{"formula": "BeB2C2", "sg": "Pmmn", "xc": "HSE06 hybrid DFT", "calculated VBM–CBM gap [eV]": 1.1}
{"formula": "Ag2 Si1 Te4 Zn1", "sg": "I4̄2m, No. 121", "xc": "HSE06 hybrid DFT", "calculated VBM–CBM gap [eV]": 0.9}
{"formula": "Al1 Li1 Se4 Zn2", "sg": "I4̄2m, No. 121", "xc": "HSE06 hybrid DFT", "calculated VBM–CBM gap [eV]": 3.1}
{"formula": "Ga4SnO8", "sg": "C2/m", "xc": "an optimally tuned hybrid with spin-orbit coupling", "calculated VBM–CBM gap [eV]": 5.0}
{"formula": "Ge3 Se1 Te2", "sg": "P3̄m1, No. 164", "xc": "HSE06 hybrid DFT", "calculated VBM–CBM gap [eV]": 0.5}
{"formula": "C3 Hg1 K1 N3 O3", "sg": "Pnma, No. 62", "xc": "DD-r2SCANH with spin-orbit coupling", "calculated VBM–CBM gap [eV]": 6.8}
{"formula": "Ca23ZnSn4O32", "sg": "Cmmm", "xc": "r2SCANh", "calculated VBM–CBM gap [eV]": 4.7}
{"formula": "ThNF", "sg": "R-3m", "expt.": "band gap 3.0 eV (approximate experimental value)", "xc": "HSE06 hybrid DFT", "calculated VBM–CBM gap [eV]": 3.3}
{"formula": "Ga1 Li1 Se2", "sg": "I4̄2d, No. 122", "expt.": "band gap 3.4 eV (powder, optical band gap)", "xc": "HSE06 hybrid DFT", "calculated VBM–CBM gap [eV]": 3.2}
{"formula": "Ce1 Hg1 O8 V2", "sg": "I4̄m2, No. 119", "xc": "HSE06 hybrid DFT", "calculated VBM–CBM gap [eV]": 3.2}
{"formula": "Cs1 Dy1 Hg1 Te3", "sg": "Cmcm, No. 63", "xc": "HSE06 hybrid DFT", "remark": "4f levels left out", "calculated VBM–CBM gap [eV]": 1.7}
{"formula": "As2 La1 Li3", "sg": "P3̄m1, No. 164", "xc": "r2SCANh", "calculated VBM–CBM gap [eV]": 1.1}